{"formula": "Fe3CoPt2", "sg": "P2/m", "xc": "PET-OMat-S (machine-learned potential)", "volume [Å³ per atom]": 13.2}
{"formula": "LaYO2Te", "sg": "I4mm", "case": "-2.4% biaxial strain parallel to (001), zero out-of-plane strain", "xc": "mTASK", "calculated smallest direct gap [eV]": 3.554}
{"formula": "Pt2In", "sg": "P63/mmc", "xc": "HSE", "volume [Å³ per atom]": 16.8}
{"formula": "defect chalcopyrite HgIn2Te4", "xc": "PBEsol+D3", "volume [Å³ per atom]": 33.3, "measured": "volume = 33.81 Å³/atom (diffraction)"}
{"formula": "Pd6AuCu2Sn3", "sg": "Pmmm", "case": "-1.5% equibiaxial strain in (010)", "xc": "GGA-PBEsol", "volume [Å³ per atom]": 15.4}
{"formula": "FeCo2Pd", "sg": "P4/mmm", "xc": "PBEsol+DMFT", "largest lasting moment of a d shell in the paramagnet [μB]": 2.430, "largest instantaneous moment of a d shell [μB]": 2.704}
{"formula": "C8H6Se2", "sg": "P21/c", "xc": "r2SCAN+D3(BJ)", "calculated smallest direct gap [eV]": 2.602}
{"formula": "wurtzite InN", "sg": "P63mc", "xc": "MACE-MPA-0 (machine-learned potential)", "energy relative to the R3m structure [meV/atom]": -15.19}
{"formula": "GdCoGe3", "sg": "I4mm", "xc": "PET-OMat-S (machine-learned potential)", "bulk modulus [GPa]": 96}
{"formula": "TiCo4Al5", "sg": "P4/mmm", "xc": "LAK", "density of states within about 0.2 eV of the Fermi level [states/eV per atom]": 0.365}
{"formula": "Fe2Cr3S8", "sg": "R3m", "xc": "GGA-PBEsol", "remark": "doubtful", "formation energy [eV per atom]": -0.58}
{"formula": "Sb2AsS2", "sg": "C2/m", "case": "+0.75% equibiaxial strain in (001)", "xc": "r2SCAN+D3(BJ)", "volume [Å³ per atom]": 24.7, "measured": "unstrained Sb2AsS2 (C2/m): volume = 24.04 Å³/atom (diffraction)"}
{"formula": "Pd", "xc": "AM05", "remark": "doubtful: it includes the strain energy of another functional's geometry", "energy relative to the bcc structure [meV/atom]": -56.58}
{"formula": "Hf5WZn2", "sg": "I4/mmm", "xc": "r²SCAN", "density of states within about 0.2 eV of the Fermi level [states/eV per atom]": 0.880}
{"formula": "Hg7O3Cl2", "sg": "Pbcm", "case": "-2% equibiaxial strain in (001)", "xc": "GGA-PBEsol", "volume [Å³ per atom]": 22.1, "measured": "unstrained Hg7O3Cl2 (Pbcm): volume = 22.09 Å³/atom (diffraction)"}
{"formula": "Cd3Zn4SSe6", "sg": "Cm", "xc": "PET-OMat-S (machine-learned potential)", "volume [Å³ per atom]": 25.6}
{"formula": "V4Zn4Co", "sg": "I4/mmm", "xc": "GGA-PBEsol", "density of states within about 0.2 eV of the Fermi level [states/eV per atom]": 0.684}
{"formula": "In3Te2", "sg": "R-3m", "xc": "GGA-PBEsol", "formation energy [eV per atom]": -0.24}
{"formula": "Ba2RuHgN", "sg": "P4/mmm", "xc": "r2SCAN+SOC", "volume [Å³ per atom]": 25.8}
{"formula": "PbRhO3", "sg": "P63/mmc", "xc": "vdW-DF2", "density of states within about 0.2 eV of the Fermi level [states/eV per atom]": 0.697}
{"formula": "SbAs5S3Se6", "sg": "Cm", "case": "+3% [100] uniaxial strain, lateral dimensions fixed", "xc": "rev-vdW-DF2", "energy relative to the unstrained cell [meV/atom]": 5.957, "uniaxial stress, positive in tension [GPa]": 2.446}
{"formula": "Au2AlFeO4", "sg": "R-3m", "xc": "GGA-PBEsol", "remark": "doubtful", "bulk modulus [GPa]": 202}
{"formula": "ordered Sc0.625Ga0.375N", "sg": "Cmm2", "xc": "mBEEF", "hole mass (harmonic mean over directions) [m_e]": 0.489}
{"formula": "CdZrSi2O7", "sg": "C2", "case": "-3% axial strain in the [100] direction", "xc": "r²SCAN", "hole mass (harmonic mean over directions) [m_e]": 2.264, "energy relative to the unstrained cell [meV/atom]": 7.134, "uniaxial stress, positive in tension [GPa]": -5.979}